When a (210) slab of AlNbRu2 in Fm-3m, #225 is calculated with DFT (r2SCAN), the WF is 3.96 eV.
When the (001) surface of Mo13C10 in Imm2 (slab: large) is calculated with RPBE, the E_ads(H) from RPBE is -0.09 eV, the DFT-RPBE CO adsorption energy is -0.69 eV and the ΔE_H* − ΔE_CO* from RPBE is 0.60 eV.
When Ni4NdLa3 in P3m1, #156 is calculated with a learned potential, on a structure that the potential relaxed and DFT didn't, the volume after relaxation with a machine-learning interatomic potential instead of DFT is 24.91 Å^3/atom, the energy of formation ΔE_f from a machine-learned interatomic potential at the geometry optimized with that potential rather than DFT is -0.232 eV per atom and the MLIP energy above competing phases (MLIP-relaxed structure, no DFT relaxation) is 75 meV per atom.
We ran DFT (r2SCAN) on MgTlLiNaSbSe4 in P63mc, #186 and found that its mass per unit volume is 5.05 g/cc, its formation energy with respect to competing phases is 33 meV per atom and its cohesive energy per atom is 3.07 eV per atom.
We ran DFT (r2SCAN) on Ti2Zr2ScN4 in C2/m, #12 and found that its ΔE_f is -1.85 eV per atom.
When AgVO3 (C2/c) is measured, the volume is 14.08 Å³/atom (diffraction). When α-AgVO3 in C2/c is calculated with r2SCAN+rVV10, the average volume per atom is 13.6 Å^3/atom.
When TlMg3Cd4Zn8Se16 in P-42m is calculated with HSEsol, the average volume per atom is 25.1 Å^3/atom.
When Sn3Ti4FeO16 in C2/m, #12 is calculated with r2SCAN+U, the formation energy with respect to competing phases is 52 meV per atom.
We ran hybrid DFT (HSE06) on GaInTeSe in Pnma, #62 and found that its calculated direct band gap is 1.49 eV and its calculated band gap with SOC is 1.41 eV.
We ran DFT (PBEsol) on the (21-34) surface of Li6WO6 in R-3 and found that its surface energy σ is 0.67 J/m2.
We ran hybrid DFT (HSE06) on Ti8Ga8O27S in P1, #1 and found that its calculated band gap is 4.13 eV.
When La6NbO12 in R-3 is calculated with DFT (r2SCAN), the ΔE_f is -3.48 eV per atom.
We ran DFT (r2SCAN) on AuRe2W6C7 in P-6m2, #187 and found that its calculated band gap is 0.00 eV.
We ran DFT (r2SCAN) on pyrite-type Ir3Te8 in R-3, #148 and found that its net magnetization is 0.00 μB/atom.
We ran DFT (PBEsol) on La2PF2 in P-3m1 and found that its bulk elastic modulus is 89 GPa.
When TiWPd6 in P63/mmc is calculated with DFT (r2SCAN), the bulk elastic modulus is 218 GPa.